Calculated properties

* AlNZr2 (10-10) [P63/mmc, #194]: DFT-PBEsol surface formation energy 1.74 J m-2
* AuCu3-type ThSn3 [Pm-3m], (100) surface: r2SCAN+rVV10 surface formation energy 0.91 J m-2
* Cu2O3Si [Cmc21, #36], temperature: 300: hybrid DFT (HSE06) lattice thermal cond. κ_latt ∥ c (T = 300 K, HSE06, Boltzmann eq.) 3.29 W/m·K
* Ca2AgSi3 [Fmmm], (010) surface: DFT (r2SCAN) surface formation energy 1.13 J m-2
* Sc8As4S3 [C2/m]: linear response in r2SCAN electron-phonon coupling constant λ (r2SCAN) 0.31
* C4N4Te [P212121]: DFT (r2SCAN) E_form 0.53 eV atom⁻¹
* MnPd4 (121) [I4/m, #87]: DFT (r2SCAN) surface formation energy 1.50 J m-2
* ordered Hf0.75Zr0.25C [Pm-3m, #221]: r2SCAN, with independent particles film extinction coefficient at 248 nm 1.75, refractive index n of the film at 248 nm 2.55
* Ca2Mn3O8 (31-1) [C2/m, #12]: DFT (r2SCAN) ionization potential 5.76 eV
* Sr2ZnGe2O7 [P-421m]: hybrid DFT (HSE06) computed band gap 5.04 eV; vs experimental value: band gap 4.31 eV (powder, 295 K, diffuse reflectance)
* Ba2GdO6Re [Fm-3m, #225]: DFT (r2SCAN) net spin moment 0.50 μ_B/atom
* Cu2GeSeTe2 [Cc, #9]: DFT (r2SCAN) crystallographic density D_x 5.90 g/cm³, ΔE vs. competing phases 38 meV atom⁻¹, E_coh per atom 3.27 eV atom⁻¹
* AgLi8 [I4/mmm, #139], spin-orbit: if heavy: anisotropic Eliashberg theory in r2SCAN superconducting transition temperature from anisotropic Eliashberg theory in r2SCAN, including any correction for spin-orbit coupling 0.5 K
* Al12BaO19 [P63mc, #186]: hybrid DFT (HSE06) computed band gap 6.72 eV
* InNa3O3 [P-1, #2]: DFT (r2SCAN) E_form -1.62 eV atom⁻¹
* iridium trioxide [R-3c, #167]: the bands' velocities (r2SCAN, with PBEsol's spin-orbit correction) plasma frequency (r2SCAN, with any SOC correction) 2.45 eV
* lithium metagermanate [Cmc21, #36]: hybrid DFT (HSE06) E_form -2.04 eV atom⁻¹
* C2NaNdO6 (112) [Pmc21, #26]: r2SCAN+rVV10 surface formation energy 0.86 J m-2
* antiperovskite Ca3GeN: time-dependent r2SCAN position of the main maximum of −Im(1/ε) in TD-DFT 13.5 eV
* BaGa2As2O7 [R32]: Boltzmann equation in the hybrid HSE06 mode-averaged relative phonon linewidth ⟨Γ/ω⟩ (HSE06 + BTE, 300 K) 28.72 %
* AlCu3Se4 [I-42m, #121]: DFT (r2SCAN) crystallographic density D_x 5.28 g/cm³, ΔE vs. competing phases 3 meV atom⁻¹, E_coh per atom 3.65 eV atom⁻¹, electronic DOS g(E_F) 0.76 per eV per atom
* MoRuV2 [F-43m, #216]: DFT (r2SCAN) crystallographic density D_x 8.89 g/cm³, ΔE vs. competing phases 142 meV atom⁻¹, E_coh per atom 5.48 eV atom⁻¹, electronic DOS g(E_F) 0.67 per eV per atom
* Lu2MnO6Ti [P21/c, #14]: r2SCAN+U (remark: without scattering by spins) a-axis lattice thermal conductivity κ_lat at room temperature (r2SCAN+U, phonon BTE) 2.46 W/m·K, lattice thermal conductivity along the b axis at room temperature (BTE, r2SCAN+U) 2.28 W/m·K, lattice thermal conductivity along the c axis at room temperature (BTE, r2SCAN+U) 2.23 W/m·K, largest eigenvalue of κ_lat (r2SCAN+U, phonon BTE, T = 300 K) 2.46 W/m·K, average κ_L at room temperature without isotope scattering (r2SCAN+U, phonon BTE) 2.27 W/m·K
* Ga3PtY4 [Imm2, #44]: DFT (r2SCAN) clean-limit coherence length (r2SCAN) 2677 nm, intrinsic London penetration depth calculated with r²SCAN 85 nm, r2SCAN-calculated λ × mean-squared phonon energy 74 meV², ω_log (r2SCAN) 11.9 meV
* Ba4O40Ta25 [P2/m, #10]: r2SCAN, from the optical spectrum ω_p,intra 1.99 eV
* GaPdY [Pnma, #62]: DFT (r2SCAN) crystallographic density D_x 7.49 g/cm³, ΔE vs. competing phases -44 meV atom⁻¹, E_coh per atom 4.63 eV atom⁻¹, electronic DOS g(E_F) 0.56 per eV per atom
* MnS3V [R-3, #148]: r2SCAN, from the optical spectrum ω_p,intra 1.37 eV
* AlO6Ta2 [Cmmm, #65]: HSE06, on the structure from r2SCANh, of the electrons alone, at long wavelengths refractive index n (HSE06) 2.315, Δn (HSE06) 0.424
* Rh6Si4Sr [P-6m2, #187]: DFT (r2SCAN) E_form -0.92 eV atom⁻¹
* scheelite-type silver pertechnetate: DFT (r2SCAN) E_form -1.24 eV atom⁻¹
* K2TiSi3O9 [R3]: derived from the Bethe-Salpeter equation (on r2SCAN's bands, from G0W0's gap), with any spin-orbit correction first bright exciton energy with spin-orbit correction 4.62 eV
* F6MgRb4 [R-3c, #167]: hybrid DFT (HSE06) computed E_g^dir 7.85 eV